TiCoGe (P$\bar{6}$2m) by r2SCAN => calculated band gap 0.0 eV
MgCoAl$_4$ (Cmcm) by r2SCAN => formation energy -0.2 eV/atom
Zn4Fe4Rh3RuO16 (C2/m) by HSE06 => cell volume per atom 11 Å³/atom
B1 ScN by r2SCANh => formation energy -2.2 eV/atom [experiment: formation enthalpy = -75 kcal/mol (298 K)]
Cu$_2$SBr (I$\bar{4}$2d) by HSE06+D3 => cell volume per atom 20 Å³/atom
Ba$_5$Ta$_4$O$_{15}$ (P$\bar{3}$m1), neutral O vacancy, O-rich by r2SCAN => defect formation energy 6.4 eV
FeGa$_4$ (Im$\bar{3}$m), (110) surface plane by r2SCAN => vacuum work function 4.2 eV
BaAu$_2$SnS$_4$ (C222$_1$) by r2SCAN+rVV10 => hydrogenic donor binding energy 45.1 meV, a$_B$* of a hydrogen-like donor 14.1 Å, static dielectric constant for point-charge screening 11.6
AgZn$_3$GaS$_5$ (P1) by r2SCAN+rVV10 => theoretical density 4.41 g/cm³, energy relative to competing phases 13 meV per atom, cohesive energy of the solid 3.48 eV/atom
CuRu$_2$O$_6$ (P321) by r2SCAN => calculated band gap 0.0 eV
Nb$_5$Ge (Cmmm) by r2SCAN => theoretical density 8.51 g/cm³, energy relative to competing phases 67 meV per atom, cohesive energy of the solid 6.20 eV/atom, DOS(E$_F$) 0.70 per eV per atom
Zn2SiO4 (R-3) by r2SCANh => calculated min. direct gap 4.48 eV, theoretical density 4.28 g/cm³, energy relative to competing phases -39 meV per atom [experiment: band gap = 5.4 eV (willemite), density = 4 g/cm³ (willemite)]
BaSi$_2$ (I4$_1$/amd), (213) surface plane by r2SCAN => vacuum work function 2.8 eV
Tl$_2$HfSeS$_2$ (P2$_1$/m) by r2SCAN+rVV10 => B$_0$ 37 GPa
cubic ZrN by r2SCAN => smallest principal value of the plasma frequency tensor 8.93 eV, maximum plasma frequency over all directions 8.93 eV, unscreened plasma frequency along a 8.93 eV, ħω_p,b 8.93 eV, unscreened plasma frequency along c 8.93 eV, √⟨v_F²⟩ 10.59 10⁵ m/s
MgIn2S4 (Fd-3m), interstitial H by r2SCAN+rVV10, against HSE06's band edges => energy separation between the deepest defect level and the nearest band edge 0.52 eV, position of the defect's donor level below E$_{CBM}$ 0.52 eV, acceptor charge transition level referenced to the VBM 2.24 eV, E$_f$(H_i⁺, E$_F$ = E$_{VBM}$) -0.26 eV
SrCu$_4$Sn$_2$ (I4/mcm), (100) surface plane by RPBE => carbon adsorption energy calculated with the RPBE functional 3.67 eV
Mg(ClO$_4$)$_2$·2H$_2$O (C2/m) by r2SCAN+rVV10 => theoretical density 2.37 g/cm³, energy relative to competing phases 48 meV per atom, cohesive energy of the solid 3.27 eV/atom
CaV$_4$O$_9$ (P4/n) by r2SCANh => cell volume per atom 12 Å³/atom [experiment: volume = 12.42 Å³/atom (diffraction)]
Ca$_2$Pd$_2$Sn (C2/c) by r2SCAN => formation energy -0.8 eV/atom
antiperovskite Sr3SnO (Pm-3m), (210) surface by r2SCAN => E$_{surf}$ 0.9 J/m²
FeGeSbO$_6$ (P$\bar{3}$1c) by HSE06 => formation energy -1.5 eV/atom
ZrTiPd (P4/nmm), (111) surface by r2SCAN+rVV10 => E$_{surf}$ 2.2 J/m²
BaGaN (C2/m) by HSE06 => net magnetization 0.0 μ_B/atom
Dy$_2$PdZn$_{16}$ (R3m), (01$\bar{1}$2) surface plane by r2SCAN => E$_{surf}$ 1.3 J/m²
Hg$_4$SeS$_3$ (C2), (100) surface plane by r2SCAN => E$_{surf}$ 0.2 J/m²
murdochite-type Ni$_6$MnO$_8$ (Fm$\bar{3}$m), face: (1 0 0), u: Ni 5 by r2SCAN+U with 5 eV on Ni => OER overpotential 0.65 V, Gibbs free energy change for converting adsorbed OH to adsorbed O 1.88 eV, ΔG_OH* 1.82 eV
Ir$_3$Si$_5$ (P2$_1$/c) by r2SCAN => net magnetization 0.0 μ_B/atom
Zr$_3$RuO (Cmcm) by the RPA on formation and cohesion (on r2SCAN's orbitals) => atomisation energy per atom within the random phase approximation (RPA) 6.75 eV/atom
USbAs (P4/nmm), (001) surface plane by r2SCAN+rVV10 => vacuum work function 4.9 eV
Ta$_2$Mo$_3$Si (P6$_3$/mmc), (21$\bar{3}$0) surface plane by r2SCAN+rVV10 => E$_{surf}$ 3.2 J/m²
Ba5La3Ga4O16 (P1) by r2SCAN+rVV10 (remark: the magnetic order is undecided) => net magnetization 0.0 μ_B/atom